Simulation summary

Calculations on U2WOs2 (space group Cmcm) with DFT-r2SCAN yield a calculated density of 19.48 g/cm^3, a cohesive energy of 7.11 eV atom⁻¹ and a DOS at E_F of 0.68 per eV per atom.
With r2SCAN+rVV10, we obtain for Na2NiAuO4 (space group P2/c) a calculated density of 6.26 g/cm^3 and a cohesive energy of 3.91 eV atom⁻¹.
Calculations on Ba4As2O (space group Cmce) with DD-r2SCANH with spin-orbit coupling yield a smallest vertical gap relative to the band gap E_g, both from DD-r2SCANH of 0.00 eV.
Experiment gives FeF2 (P42/mnm) a density of 4.28 g/cm³ (rutile). With r2SCAN+U, we obtain for rutile FeF2 (space group P42/mnm) a calculated density of 4.24 g/cm^3.
Calculations on BaGd2O4 (space group Cmcm) with DFT-r2SCAN yield an atomic volume of 16.4 Å³/atom.
Calculations on Ag2PbO2 (space group C2/c) with DFT-r2SCAN yield a shear modulus of 16 GPa and an elastic modulus of 43 GPa.
With DFT-r2SCAN, we obtain for TiMn2Au2 (space group I4/mmm) a calculated density of 11.22 g/cm^3, a signed distance to the hull of all other phases (positive above) of 57 meV per atom, a cohesive energy of 3.94 eV atom⁻¹ and a DOS at E_F of 0.54 per eV per atom.
With DFT-r2SCAN, we obtain for Li2PdTl (space group F-43m) a formation energy per atom of -0.39 eV atom⁻¹.
Calculations on Rb2Li3Mn3O8 (space group C222) with r2SCAN+U yield a largest atom-resolved magnetic moment of 3.02 Bohr magnetons, a saturation magnetization of 0.00 T and a magnetic energy difference ΔE = E_other − E_FM (lowest-energy other order) of -131 meV per magnetic atom.
Calculations on Pt5Sn2 (space group P4/mmm) with DFT-PBE yield a net magnetization of 0.00 μB per atom.
With DFT-r2SCAN, we obtain for SrYMn2O6 (space group P21/m) an atomic volume of 11.1 Å³/atom.
Calculations on BaCdS2 (space group Pnma) with HSEsol yield a calculated smallest direct gap of 2.80 eV, a calculated density of 4.96 g/cm^3 and a signed distance to the hull of all other phases (positive above) of 21 meV per atom.
Calculations on cristobalite-like BPO4 (gap: HSE06, wavelength: 589, thickness: 500) with DFT-r2SCAN yield a calculated Kane energy parameter of the lowest vertical band-to-band transition of 0.15 eV.
Calculations on Ti3O2F5 (space group Immm) with DFT-r2SCAN yield a net magnetization of 0.00 μB per atom.
Experimentally, NaMnPO4 (Pnma) has a density of 3.41 g/cm³ (natrophilite, olivine type, measured specific gravity, natural mineral). Calculations on maricite NaMnPO4 with r2SCAN+U yield a calculated density of 3.59 g/cm^3 and a signed distance to the hull of all other phases (positive above) of 9 meV per atom.
Calculations on Li2CoSi3 (space group P4332) with DFT-r2SCAN yield a formation energy per atom of -0.19 eV atom⁻¹.
As measured, KN3 (I4/mcm) has a volume of 16.62 Å³/atom (diffraction). With DFT-HSE06, we obtain for tetragonal KN3 (space group I4/mcm) an atomic volume of 17.0 Å³/atom.
With DFT-r2SCAN, we obtain for Co2B2O5 (space group C2) a calculated density of 3.06 g/cm^3, a signed distance to the hull of all other phases (positive above) of 155 meV per atom and a cohesive energy of 5.83 eV atom⁻¹.
With DFT-r2SCAN, we obtain for BaSiO2(OH)2 (space group Fdd2) a formation energy per atom of -2.41 eV atom⁻¹.
With r2SCAN+rVV10, we obtain for Ca3Fe2O5Br2 (space group Imm2) a largest atom-resolved magnetic moment of 3.59 Bohr magnetons, a saturation magnetization of 0.00 T and a magnetic energy difference ΔE = E_other − E_FM (lowest-energy other order) of -356 meV per magnetic atom.
Calculations on Cs2SeBr6 (space group Fm-3m) with rev-vdW-DF2 yield a net magnetization of 0.00 μB per atom.
Calculations on CoF2·2H2O (space group Imm2) with r2SCAN+U+rVV10 yield a formation energy per atom of -1.48 eV atom⁻¹.
Calculations on TlSr2O3Cl (space group P-6m2) (pH: 7) with a Pourbaix diagram (r2SCAN, with tabulated energies of ions and oxides) yield a Pourbaix decomposition energy at pH 7 and 1.23 V of 0.46 eV atom⁻¹ and a fraction of non-O, non-H atoms dissolved or released as gas at pH 7 and 1.23 V of 75 %.
With r2SCAN+U, we obtain for Na2HgMoF4 (space group I4/m) a formation energy per atom of -2.27 eV atom⁻¹.